Crystal & Space group & Case & Functional & Remark & Result & measured \\
\hline
orthorhombic KCuTiS3 & Cmcm, No. 63 & - & DFT (PBE) & - & atomic volume 21 Å³ per atom & - \\
anti-PbCl2-type cesium sulfide & - & - & DFT (r2SCAN) & - & formation energy -1.2 eV/atom & formation enthalpy = -339.5 kJ/mol (298 K) \\
orthorhombic Mg3MoN4 & Cmcm, No. 63 & - & DFT (r2SCAN) & - & theoretical E_g^dir 3.24 eV & - \\
tetragonal MgAl2S4 (magnesium thioaluminate) & I-42m, No. 121 & - & DFT (PBE) & - & atomic volume 22 Å³ per atom & MgAl2S4 (Pnma): volume = 19.10 Å³/atom (diffraction) \\
Hg4BrCl & R3m & start: r²SCAN & GW (G0W0@r2SCAN) & - & theoretical band gap E_g 1.8 eV & - \\
orthorhombic Ti3VO8 & C222, No. 21 & - & DFT (r2SCAN) & - & net magnetic moment μ 0.0 μB/atom & - \\
Gd2PdCd & Fm-3m & - & DFT (PBE) & - & site magnetic moment (max.) 7.03 Bohr magnetons; volume magnetization μ_0M 0.00 T; absolute spin polarisation at the Fermi level 0.0 %; lowest energy among non-FM spin configurations, referenced to FM -20 meV per magnetic atom & - \\
rhombohedral SnMoF6 & R-3, No. 148 & - & r2SCAN+U & the magnetic order is undecided & net magnetic moment μ 0.2 μB/atom & - \\
trigonal BiOsTcO6 & P-31c, No. 163 & - & DFT (r2SCAN) & - & net magnetic moment μ 0.0 μB/atom & - \\
orthorhombic RbCuZrS3 & Cmcm, No. 63 & - & DFT (r2SCAN) & - & formation energy -1.5 eV/atom & - \\
tetragonal Lu2HO2F & P4_2mc, No. 105 & - & hybrid DFT (HSE06) & - & theoretical band gap E_g 5.7 eV & - \\
rhombohedral Ba2NiTcO6 & R-3m, No. 166 & - & r2SCAN+U & - & density 6.49 g/cm³; ΔE vs. competing phases 17 meV atom⁻¹ & - \\
triclinic Ba5Ni5F29 & P1, No. 1 & - & PBE0 & - & PBE0 band gap 4.27 eV & - \\
Ru6IrB3 & P63mc & - & DFT (r2SCAN) & - & atomic volume 11 Å³ per atom & - \\
perovskite RbVF3 & - & - & hybrid DFT (HSE06) & - & atomic volume 15 Å³ per atom & volume = 14.63 Å³/atom (diffraction) \\
tetragonal KAg2NbS4 & I-42m, No. 121 & - & HSEsol & - & theoretical E_g^dir 1.50 eV; density 4.02 g/cm³; ΔE vs. competing phases 64 meV atom⁻¹ & - \\
orthorhombic Fe2TiO5 (ferric titanate) & Cmcm, No. 63 & compare: mixture & RPBE & - & volume V from the Hammer–Hansen–Nørskov functional (RPBE) 11.92 Å³ per atom; formation energy computed using the RPBE functional -1.783 eV/atom; highest RPBE on-site magnetic moment 3.55 Bohr magnetons & volume = 11.32 Å³/atom (diffraction), formation enthalpy = -1753.5 kJ/mol (pseudobrookite, 298 K) \\
tetragonal ThGa2 & I4_1/amd, No. 141 & - & DFT (r2SCAN) & - & atomic volume 22 Å³ per atom & volume = 21.95 Å³/atom (diffraction) \\
tetragonal V2NiAl7 & I4/mmm, No. 139 & - & DFT (r2SCAN) & - & B_0 137 GPa & - \\
rhombohedral MoCl3 (molybdenum trichloride) & R32, No. 155 & - & r2SCAN+U+rVV10 & - & atomic volume 24 Å³ per atom & MoCl3 (C2/c): volume = 22.32 Å³/atom (diffraction) \\
monoclinic Bi3Al2Te3I3Br6 & Cm, No. 8 & - & r2SCAN+D4 & - & density 4.89 g/cm³; ΔE vs. competing phases 37 meV atom⁻¹ & - \\
trigonal MoNi6Rh2 & P-31m, No. 162 & - & DFT (PBE) & - & atomic volume 12 Å³ per atom & - \\
monoclinic K2S2O7 (potassium pyrosulfate) & C2, No. 5 & - & the Bethe-Salpeter equation (on r2SCAN's bands) & - & BSE-calculated electron–hole binding energy of the lowest-lying spin-singlet exciton 2.070 eV; first bright exciton energy above S_1 1185 meV; energy spacing from the lowest singlet exciton (S_1) to the first nondark one 460 meV; first bright exciton's total oscillator strength 0.11 per nm³; oscillator strength f of the lowest-energy bright exciton, maximized over light polarization 0.3 per nm³; ΔE_ST 210.1 meV & - \\
orthorhombic K4Li2Hg2S5 & Fmm2, No. 42 & - & r2SCAN+rVV10 & - & density 3.54 g/cm³; crystal binding energy relative to isolated atoms 2.88 eV/atom & - \\